DFT results

Compound	Space group	Theory	Computed electronic band gap [eV]	experimental value
Li₂BaGeS₄	No. 121	r2SCANh	3.23	band gap 3.66 eV (powder)